Computed values

Calculations on a MoP2(0 1 0) slab (Cmc2_1, orthorhombic) (11.1 Å slab) with vdW-DF2 yield a vacuum work function of 4.88 eV.

With PBE, we obtain for pyrite-type AuSb2 a density of states N(E) averaged over approximately E_F ± 0.4 eV of 0.430 states/eV per atom.

Calculations on P-site C (C(P)) in pyrite-type SiP2 (Pa-3, cubic) (on 1 of 16 sublattice sites) with PBEsol yield a cell parameter a of 5.631 angstrom, a ⟨d⟩ from the doped site to its 4 NNs of 2.001 angstrom and a ΔV/V (per-atom volumes) of -3.214 %.

Calculations on a neutral F interstitial defect (F(i)) in SnSiGe2 (R3m, rhombohedral) (32-atom simulation cell) with PBEsol yield a max. displacement of host atoms of 0.040 angstrom.

Calculations on WMoSe2Te2 (P3m1, trigonal) with PBEsol0 yield a computed maximum bandgap in the neighbourhood of the Fermi energy of 1.678 eV and a computed electronic gap between occupied and empty levels of 1.678 eV.

Calculations on HfZrC2 (R-3m, rhombohedral) with PBE yield a density of states N(E) averaged over approximately E_F ± 0.2 eV of 0.147 states/eV per atom.

Calculations on an α-quartz GeO2(0001) slab (P3_221, trigonal) (5.7 Å slab) with PBE yield an IP of 8.25 eV.

With r2SCAN, we obtain for FePt2Ni (C2/m, monoclinic) a density of states N(E) averaged over approximately E_F ± 0.4 eV of 0.623 states/eV per atom, a spin polarization near E_F of -52.87 % and a maximum atom-resolved spin moment of 3.448 Bohr magnetons.

With revTPSS, we obtain for the (110) surface of YScInN3 (I4mm) (9.4 Å film) (remark: doubtful: it includes the strain energy of another functional's geometry) a surface formation energy of 0.98 J m⁻².

With HSE06, we obtain for a 2D sheet of GaTe an electron affinity (EA) of 3.32 eV.

Calculations on Br-site Te (Te(Br)) in Li3Cl2Br (C2/m, monoclinic) (on 1 of 5 sublattice sites) with LAK yield a net μ_spin per cell of 1 Bohr magnetons and a maximum atom-resolved spin moment of 0.438 Bohr magnetons.

With r2SCAN, we obtain for Nb substituting for Hf (site 1 of 2) in Hf3ZrO8 (Amm2) (1 in 6) (remark: doubtful) an energy of substitution of 3.41 eV.

Calculations on a neutral Ti interstitial in Hf3TiS8 (P2/m) (24-atom cell, from the pure elements) with PBE (remark: doubtful: it includes the strain energy of another functional's geometry) yield a formation energy of -2.02 eV.

With PET-OMAD-S (machine-learned potential), we obtain for WTeMo2O12 (Cm, monoclinic) a highest Γ-point phonon frequency of the simulation cell of 1001 cm-1.

Calculations on Cs2Au2I3Cl3 (Fmm2, orthorhombic) with LDA yield a computed energy band gap of 0.98 eV.

Calculations on a MnFeNi(1 1 0) slab (Pmmm, orthorhombic) (4.0 Å slab) with MEAM (force field) yield a surface formation energy of 1.71 J m⁻².

With PBEsol+U, we obtain for a TiVO4(1 0 0) slab (Pmn2_1, orthorhombic) (7.4 Å slab) a net magnetization of 0.17 μ_B/atom.

Calculations on an Au2SnTe3(1 0 0) slab (Imm2, orthorhombic) (9.1 Å slab) with PBE yield a density of states N(E) averaged over approximately E_F ± 0.2 eV of 0.574 states/eV per atom.

With PBEsol, we obtain for tetragonal rutile SnO2 a computed maximum bandgap in the neighbourhood of the Fermi energy of 0.877 eV and a computed electronic gap between occupied and empty levels of 0.877 eV. Experiment gives SnO2 (P42/mnm) a band gap of 3.6 eV (300 K, optical).

With WC, we obtain for Al-site Ga (Ga(Al)) in Rh3Al (P6_3/mmc, hexagonal) (on 1 of 6 sublattice sites) a density of states N(E) averaged over approximately E_F ± 0.4 eV of 0.988 states/eV per atom.

Calculations on a neutral Ti-site vacancy (V(Ti)) (site 1 of 2) in HfTi2NbSi8 (Pm, monoclinic) (24-atom simulation cell) with r2SCAN yield a mean radial shift ⟨Δr⟩ of the defect's first neighbours (negative if inward) of -0.081 angstrom and a max. displacement of host atoms of 0.130 angstrom.

Calculations on Cd (Fm-3m) with PBE yield a density of states N(E) averaged over approximately E_F ± 0.2 eV of 0.393 states/eV per atom.

With r2SCAN, we obtain for a neutral P vacancy in InBPSb (R3m) (28-atom cell) a computed maximum bandgap in the neighbourhood of the Fermi energy of 0.307 eV and a computed electronic gap between occupied and empty levels of 0.307 eV.

With LDA, we obtain for a sheet of GaTaTe4 (P2/m) (1 layer) a vacuum work function of 5.05 eV.

Calculations on a 2D sheet of SnGeSeTe (Pmc2_1, orthorhombic) (number of layers: 3) with rev-vdW-DF2 (remark: doubtful) yield an electron affinity (EA) of 3.74 eV.

With EAM (force field), we obtain for Fe8Co4NiPd3 (Pmm2) (remark: doubtful: the cell and its end members may not have kept one structure) a ΔE_mix vs. Pmma Fe2CoNi and Pmma Fe2CoPd of 22.16 meV atom⁻¹.

With vdW-DF-cx, we obtain for NaMnO2 (P2/c, monoclinic) a maximum atom-resolved spin moment of 3.450 Bohr magnetons. In the lab, NaMnO2 (C2/m) shows an ordered moment of 2.92 μB (for Mn, neutron powder diffraction).

With r2SCAN, we obtain for Nb3Ir (Pm-3n) a cell parameter a of 5.149 angstrom. Experimentally, it has a = 5.139 Å (A15).

With LDA, we obtain for the (101) surface of L10 CoPt (P4/mmm) (10.9 Å film) a net magnetization of 1.16 μ_B/atom.

Calculations on GeSiO4 (I41md) with MACE-MPA-0 (machine-learned potential) yield an average volume per atom of 8.9 Å³ per atom.

With PBE, we obtain for a beta-LiAg(1 1 0) slab (Pm-3m, cubic) (17.6 Å slab) (remark: doubtful: it includes the strain energy of another functional's geometry) a surface formation energy of 0.62 J m⁻².

Calculations on a Cr2PAs(1 0 0) slab (Pmn2_1, orthorhombic) (7.8 Å slab) with PBE (remark: doubtful: it includes the strain energy of another functional's geometry) yield a surface formation energy of 1.82 J m⁻².